DFT results

Task: estimate the EAM (force field) result for the (10-10) surface of TaW2 (space group P-3m1) (slab thickness = 3.9 Å).
Answer: specific surface energy 2.88 J m-2

Q: What does BLYP give for the (010) surface of Al5Cu4Au (space group Cm) (slab thickness = 6.2 Å) (remark: doubtful: it includes the strain energy of another functional's geometry)?
A: The specific surface energy is 0.81 J m-2.

Task: estimate the PBEsol result for corundum-type Ti2O3 (remark: doubtful).
Answer: D(E) averaged from about 0.4 eV below to about 0.4 eV above EF 0.504 states/eV per atom

Task: estimate the PET-OMat-S (machine-learned potential) result for a neutral P vacancy (next to 4 In) in In3GaP3As (space group R3m) (32-atom cell, from the pure elements).
Answer: defect formation energy 2.06 eV

Task: estimate the SevenNet-l3i5 (machine-learned potential) result for Pt2GeSi (space group P21/m).
Answer: formation energy per atom -0.60 eV/atom

Task: estimate the LAK result for AlBN2 (space group P3m1) (remark: doubtful: it includes the strain energy of another functional's geometry).
Answer: formation energy per atom -1.06 eV/atom

Q: What does PBE give for the (10-10) surface of hexagonal MnSb (slab thickness = 3.5 Å)?
A: The work function φ is 4.48 eV.

Task: estimate the PBE result for Sn substituting for Cd (site 2 of 2) in CdZnO2 (space group P3m1) (1 in 8) (remark: doubtful: it includes the strain energy of another functional's geometry).
Answer: substitution energy E_sub -0.80 eV

Q: What does PBEsol+D3 give for Al3GaPBi2Sb (space group Cm)?
A: The electron band mass is 0.03 m0.

Task: estimate the PBE result for the neutral O vacancy (V_O) (4-fold site) in ordered Hf0.75Ti0.25O2 (space group I-42m) (vs. pure elements, 24 atoms/cell).
Answer: defect formation energy 5.66 eV

Q: What does PBE give for the (001) surface of GaHg (space group P213) (8.6 Å film) (remark: doubtful)?
A: The D(E) averaged from about 0.2 eV below to about 0.2 eV above EF is 0.277 states/eV per atom.

Q: What does PET-OMAD-S (machine-learned potential) give for GeSi5 (space group P3m1)?
A: The V/N is 20.4 Å^3/atom.

Q: What does PET-MAD-S 1.6 (machine-learned potential) give for the (0001) surface of RbSn3 (space group P63/mmc) (5.4 Å film)?
A: The specific surface energy is 0.21 J m-2.

Q: What does AM05 give for Mo3Cr2TiN6 (space group P-31m) (remark: doubtful: it includes the strain energy of another functional's geometry)?
A: The E_mix (ref. CrMoN2 and TiMoN2, both P-3m1) is -11.27 meV/atom.

Task: estimate the LDA result for a two-dimensional (2D) nanosheet of GeBi2Te4 (space group R-3m) (2-layer).
Answer: electron affinity (EA) 4.50 eV

Q: What does PBEsol give for the (10-10) surface of VZr2N3 (space group P-3m1) (slab thickness = 5.4 Å) (remark: doubtful)?
A: The ionisation energy is 3.29 eV.

Q: What does PBE+D3(BJ) give for a two-dimensional (2D) nanosheet of beta-MgCl2 (4-layer)?
A: The cleavage energy is 0.21 J m-2.

Task: estimate the PBE result for the (001) surface of rock-salt NbC (space group Fm-3m) (slab thickness = 17.9 Å).
Answer: D(E) averaged from about 0.2 eV below to about 0.2 eV above EF 0.397 states/eV per atom

Q: What does MACE-MPA-0 (machine-learned potential) give for Hg at the Ga position (Hg_Ga) in Ga2Au (space group Fm-3m) (1 of 16 replaced)?
A: The substitution energy E_sub is 0.63 eV.

Task: estimate the PBE result for the (10-10) surface of SnLa2 (space group P6_3/mmc) (slab thickness = 9.8 Å).
Answer: D(E) averaged from about 0.2 eV below to about 0.2 eV above EF 1.233 states/eV per atom

Q: What does PBEsol give for TaScO4 (space group I-4m2)?
A: The calculated Eg is 2.68 eV.

Task: estimate the HSE06 result for ordered GaSe0.5S0.5 (space group P-6m2).
Answer: calculated maximum gap around the Fermi energy 2.098 eV and calculated HOMO-LUMO gap 2.098 eV

Q: What does LDA give for the (10-10) surface of Pb4S3Se (space group R-3m) (3.6 Å film)?
A: The specific surface energy is 0.59 J m-2.

Q: What does r2SCAN give for a neutral Pt-on-Al antisite defect (Pt_Al) (10-fold site) in Al4CuPt (space group R-3m) (cell size N_atoms = 24)?
A: The D(E) averaged from about 0.4 eV below to about 0.4 eV above EF is 0.341 states/eV per atom.

Q: What does RPBE+D3 give for the (110) surface of cubic AlSb (slab thickness = 4.4 Å)?
A: The calculated Eg (direct) is 1.601 eV.
In the lab, bulk AlSb (F-43m) shows a smallest direct gap of 2.3 eV.

Task: estimate the MACE-MPA-0 (machine-learned potential) result for the (100) surface of Nb3B2 (space group P4/mbm) (slab thickness = 9.3 Å).
Answer: specific surface energy 2.65 J m-2

Task: estimate the PBEsol result for the (100) surface of In3P2As (space group I-4m2) (slab thickness = 8.4 Å).
Answer: ionisation energy 5.09 eV

Task: estimate the BLYP result for the (001) surface of ScInO3 (space group C2/m) (slab thickness = 13.1 Å).
Answer: electron affinity (EA) 3.48 eV

Q: What does rev-vdW-DF2 give for a two-dimensional (2D) nanosheet of Sc2Ge2S5 (space group P-3m1) (1 monolayer)?
A: The formation energy per atom is -1.24 eV/atom.

Task: estimate the PBEsol result for a neutral Te vacancy (site 3 of 3) in Zn6S2SeTe3 (space group P3m1) (36-atom cell).
Answer: average outward relaxation of the first-neighbor shell around the defect -0.407 Å and maximum atomic displacement in the host lattice 0.694 Å

Q: What does PBEsol give for the (11-20) surface of alpha-GeTe (space group R3m) (4.2 Å film)?
A: The ionisation energy is 4.45 eV.

Q: What does SevenNet-0 (machine-learned potential) give for Sc2YLaO6 (space group R3)?
A: The formation energy per atom is -3.43 eV/atom.